First-principles data

[r²SCAN] Ga5InP2Sb4 (#156), keeping the InGa5P2As4 lattice: mean density of states in a window of roughly ±0.4 eV centred on E_F = 0.088 states/eV per atom
[GGA-PBEsol] gallium bismuth telluride GaBiTe (#62): volume = 30.1 Å^3/atom
[r²SCAN] TiSSe (#24), uniaxial ε_[010] = +2%, ε_⊥ = 0: orientationally averaged effective hole mass (harmonic average) = 1.041 m_0, elastic strain energy = 0.392 meV per atom, uniaxial normal stress (compression negative) = 0.361 GPa
[SOGGA11] pyrite-type SiO2: ΔE_f = -1.89 eV atom⁻¹; vs observed: SiO2 (P3221): formation enthalpy -910.6 kJ/mol (298.15 K, CODATA key value)